Simulation summary

* hexagonal diamond Sn [P63/mmc]: rVV10 volume 37 Å³/atom; vs experimental value: Sn (I41/amd): volume 27.06 Å³/atom (298 K, diffraction)
* Sc3InN4 [C2/m], -1% biaxial strain in the (001) plane: GGA-PBE longest distance from N to its first shell of neighbours 2.363 Å, strain normal to the (001) plane 0.667 %
* LuGe2 [Cmmm], +2% biaxial strain in the (100) plane: r²SCAN longest distance from Ge to its first shell of neighbours 3.021 Å, strain normal to the (100) plane -1.274 %
* ZnSc2S4, sheet, on the lattice of ZnAl2S4: GGA-PBE (remark: doubtful) work function 6.8 eV